Q: What does r2SCAN+rVV10 with independent particles and r2SCAN+rVV10's gap give for stibnite-type Bi₂S₃ (lattice parameters and atomic positions from r2SCAN+rVV10)?
A: The electronic dielectric constant is 12.8.
When it is measured, the electronic permittivity is 10.9 (orthorhombic).

Task: estimate the r2SCANh result for AuI (space group P4₂/ncm).
Answer: unit cell dimension a 4.462 Å and c 14.156 Å
As measured, it has a = 4.35 Å (AuI type, tetragonal).

Q: What does HSEsol give for AlB2-type HfB₂ (space group P6/mmm)?
A: The formation energy is -1.1 eV/atom.
Experimentally, it has a formation enthalpy of -329 kJ/mol, or -1.14 eV/atom (298 K).

Task: estimate the r2SCAN0 result for InSb₂Se₄Br (space group C2/m) (lattice parameters and atomic positions from r2SCAN+rVV10).
Answer: calculated Eg^dir 2.41 eV
Measurements on it find a band gap of 1.35 eV (UV-vis diffuse reflectance).

Task: estimate the vdW-DF-cx result for alpha-Ti₂O₃.
Answer: average volume per atom 10 Å3/atom
As measured, it has a volume of 10.53 Å³/atom (diffraction).

Q: What does r2SCAN+D3 give for claudetite I (As₂O₃)?
A: The formation energy is -1.3 eV/atom.
Measurements on it find a formation enthalpy of -654.8 kJ/mol (claudetite (monoclinic)).

Q: What does LDA give for cubic RuSe₂?
A: The unit cell dimension a is 5.881 Å.
Measurements on it find a = 5.93 Å (C2 (pyrite type), diffraction).

Q: What does RPBE give for BiNbO4 (space group Pnna)?
A: The electronic dielectric constant is 5.56.

Task: estimate the HSE06 result for chalcopyrite GaCuSe₂ (space group I4̄2d).
Answer: formation energy -0.6 eV/atom
Experiment gives GaCuSe2 (I-42d) a formation enthalpy of -316.6 kJ/mol, or -0.8203 eV/atom.

Task: estimate the r2SCAN+rVV10 result for orthorhombic KClO₄.
Answer: static dielectric constant ε0 5
Measurements on it find a static permittivity of 5.9 (295 K, dielectric measurement at 2 MHz).

Task: estimate the HSE06+D3 result for LaPO₄ (space group P2₁/c).
Answer: formation energy -3.3 eV/atom
As measured, LaPO4 (P21/c) has a formation enthalpy of -1994 kJ/mol (powder, 298 K, oxide melt solution calorimetry).

Q: What does r2SCAN give for Co₃Lu (space group R3̄m)?
A: The magnetic moment is 1.1 Bohr magnetons per atom.

Task: estimate the vdW-DF2 result for SmAlO3 (space group Pnma).
Answer: K0 169 GPa
When SmAlO3 (Pnma) is measured, the bulk modulus is 198 GPa (orthorhombic perovskite, Brillouin scattering).

Q: What does HSE06 with spin-orbit coupling give for Re₄Si₇ (space group Cm) (r²SCAN-relaxed geometry)?
A: The calculated band gap Eg is 0.2 eV.
When ReSi1.75 (alloy, triclinic, P1) is measured, the band gap is 0.12 eV (298 K, indirect, optical measurements).

Task: estimate the LDA result for rock-salt SrSe.
Answer: TO phonon wavenumber at the Brillouin zone centre 143 cm⁻¹
In the lab, it shows a zone-centre TO phonon of 141 cm⁻¹.

Task: estimate the PBE0 result for L12 Al₃Sc (space group Pm3̄m).
Answer: average volume per atom 17 Å3/atom

Q: What does HSE06 give for pyrite-type PtSb₂?
A: The unit cell dimension a is 6.464 Å.
Measurements on it find a = 6.43 Å (cubic).

Q: What does r2SCAN give for D022 Al₃Ta?
A: The formation energy is -0.4 eV/atom.
Experimentally, it has a formation enthalpy of -26.1 kcal/mol (298 K).

Task: estimate the r2SCAN result for PbSiO₃ (space group P2/c).
Answer: unit cell dimension a 11.251 Å, b lattice parameter 7.059 Å, c 13.023 Å and lattice parameter β 119.75 °
In experiments on PbSiO3 (P2/c), a = 11.195, b = 7.037 Å (single crystal, single-crystal X-ray diffraction, on the paper's own axes).

Task: estimate the B3LYP result for rutile SnO₂.
Answer: static dielectric constant ε0 11
When it is measured, the static permittivity is 14 (cassiterite, natural mineral, dielectric-liquid separation method).

Q: What does MS2 give for B2 PtSc (space group Pm3̄m)?
A: The formation energy is -1.2 eV/atom.
Experiment gives it a formation enthalpy of -209.6 kJ/mol.

Q: What does r2SCAN+D3 give for Ni₁₂LaB₆ (space group Cmc2₁)?
A: The spin magnetic moment μS on the nickel atom is 0.00 μ_B.

Task: estimate the PBEsol result for orthorhombic FeHoO₃.
Answer: average volume per atom 11 Å3/atom
In the lab, it shows a volume of 11.22 Å³/atom (diffraction).

Q: What does SCAN give for KSi₂P₃ (space group C2/c)?
A: The formation energy is -0.4 eV/atom.

Q: What does BEEF-vdW give for A15 Nb3Al (space group Pm-3n)?
A: The formation energy is -0.2 eV/atom.
As measured, Nb3Al (Pm-3n) has a formation enthalpy of -77 kJ/mol, or -0.2 eV/atom (powder, 298 K, Knudsen effusion vapour pressure).

Task: estimate the r2SCAN+D3 result for matlockite-type SrClF (space group P4/nmm).
Answer: calculated Eg^dir 6.49 eV

Q: What does vdW-DF3-opt2 give for C-type Dy₂O₃?
A: The average volume per atom is 15 Å3/atom.
When Dy2O3 (Ia-3) is measured, the volume is 15.01 Å³/atom (diffraction).

Q: What does MS2 give for ZrI₃ (space group Pmmn)?
A: The unit cell dimension a is 6.672 Å, the b lattice parameter is 13.250 Å and the c is 7.666 Å.
Experimentally, it has a = 6.679, b = 12.594, c = 7.292 Å (293 K, diffraction, on the paper's own axes).

Task: estimate the optB86b-vdW result for OsTe₂ (space group Pa3̄).
Answer: calculated band gap Eg 0.0 eV

Task: estimate the r2SCAN-L result for ZrSiS (space group P4/nmm).
Answer: formation energy -1.3 eV/atom

Task: estimate the r2SCAN+U result for garnet-type Al₂Co₃Si₃O₁₂.
Answer: K0 187 GPa

Task: estimate the MS2 result for Ba₄B₁₁O₂₀F (space group Cmc2₁).
Answer: formation energy -2.8 eV/atom